Calculated properties

* CoAuAgIn (I-4m2), at 1.5 GPa: AM05 density of states within about 0.4 eV of the Fermi level 0.810 states/eV per atom, largest spin moment on one atom 1.159 μB
* α-cesium lead bromide: SCAN volume 41.4 Å³ per atom [experimental value: volume = 40.45 Å³/atom (diffraction)]
* CrAl3 (I4/mmm, No. 139), +2% [001] uniaxial strain, lateral dimensions fixed: PBEsol+DMFT (remark: not the ground state) theoretical band gap 0.00 eV
* Nb3WCo2Si4 (C2): DFT (r2SCAN) density of states within about 0.2 eV of the Fermi level 0.505 states/eV per atom, shear modulus (Hill average) 144.7 GPa, Young's modulus (Hill average) 360.4 GPa, Poisson's ratio (Hill average) 0.245, longitudinal speed of sound in a polycrystal 7.149 km/s, transverse speed of sound in a polycrystal 4.154 km/s
* IrWO4 (I4_1md, No. 109), uniaxially strained by +0.8% along [100]: DFT (r2SCAN) lattice constant c 6.284 Å, density 10.83 g/cm³, mean distance to the nearest neighbour 1.966 Å, shortest distance from Ir to its first shell of neighbours 2.021 Å, longest distance from Ir to its first shell of neighbours 2.078 Å, mean transverse strain -0.158 %
* CsK2InBr4 (I4/mmm, No. 139): r2SCAN-L mean electron effective mass 0.54 electron masses
* LiMgPdPb (F-43m): hybrid DFT (HSE06) bulk modulus 67 GPa
* RhSn4 (P3_121, No. 152), P = 2 GPa: DFT (r2SCAN) density of states within about 0.4 eV of the Fermi level 0.281 states/eV per atom